* trigonal BaCa2As2 in P-3m1, #164: HSE06 calculated least direct gap 2.21 eV, calculated band gap with spin-orbit coupling 2.01 eV
* monoclinic NaMnSi2O6 in C2/c, #15: r2SCAN+U calculated least direct gap 1.33 eV
* BaSi2B2O8 in Pnma: HSE06 calculated least direct gap 7.55 eV
* triclinic LiAlSi3O8 in P-1, #2: HSE06 calculated least direct gap 7.31 eV
* monoclinic potassium disulfate (K2S2O7) in C2/c, #15: HSE06 calculated least direct gap 7.54 eV
* orthorhombic AsPO4 in Pnma, #62: HSE06+D3 calculated least direct gap 6.59 eV, density 3.78 g/cm³, energy above competing phases -85 meV/atom
* orthorhombic lithium aluminum selenide (LiAlSe2) in Pna21, #33: HSE06 calculated least direct gap 4.22 eV; vs experimental value: band gap = 3.6 eV (powder, optical band gap)
* tetragonal Mg4Te3Se in P-4m2, #115: HSE06 calculated least direct gap 3.03 eV, calculated band gap with spin-orbit coupling 2.75 eV